DFT results

Within r²SCAN, GaFe15Ge4 (space group R-3m) is found to have a mass that the first step takes up as S of 2.7 %.
Within r²SCAN, the (0 1 0) surface of Zn2GeS4 (space group Pmn21) is found to have a surface energy of 0.47 J/m2.
SbO3H (space group P21/c) was studied in r²SCAN, where its shear modulus equals 34 GPa and its Young's modulus equals 90 GPa.
AlNi6Ge (space group P4/mmm) was studied in r²SCAN, where its shear modulus equals 105 GPa and its Young's modulus equals 269 GPa.
Within HSE, Sr2OTe (space group P4/nmm) is found to have a calculated least direct gap of 2.80 eV.
Within the RPA on formation and cohesion (on r2SCAN's orbitals), Sr2TlSbO6 (space group R-3) is found to have a cohesive energy by the RPA of 4.41 eV per atom and a formation energy by the RPA of -2.139 eV per atom.
Within DFT-LDA, rock-salt ScS (space group Fm-3m) is found to have a formation energy of -2.10 eV/atom. As measured, it has a formation enthalpy of -413 kJ/mol (powder, 298 K, mass-loss Knudsen effusion).
The (1 0 0) surface of cubic Laves phase BiAu2 was studied in r2SCAN+D4 (remark: perhaps lowered by a distortion), where its surface energy equals 0.97 J/m2.
Ti8C3N2 (space group R-3m) was studied in r²SCAN, where its density equals 4.78 g/cm³, its energy above competing phases equals 16 meV/atom, its cohesive energy equals 6.55 eV/atom and its states at Fermi level equals 0.49 per eV per atom.
Cd2HgMgSe4 (space group I-42m) was studied in HSE, where its calculated least direct gap equals 1.61 eV.
Al2Ca4Si2O11 (space group C2) was studied in r²SCAN, where its bulk modulus equals 153 GPa.
Within r2SCAN+rVV10, ZnCdTeS (space group R3m) is found to have a shear modulus of 20 GPa and a Young's modulus of 54 GPa.
Within r²SCAN, the (021) surface of Ba3WN4 (space group Pbca) is found to have a surface energy of 0.58 J/m2.
Within the RPA on a second structure type (on r2SCAN's orbitals), ScCoTe (space group F-43m) is found to have a relative energy of the ZrBeSi-type form by the RPA of 277 meV per atom and an absolute RPA energy difference from the ZrBeSi-type form of 277 meV per atom.
Within r2SCAN+rVV10, the (001) surface of TlBi2F7 (space group P21/c) is found to have an ionization potential of 7.25 eV.
The (1 0 0) surface of Bi2O5S (space group P1) was studied in r2SCAN+rVV10, where its surface energy equals 0.60 J/m2.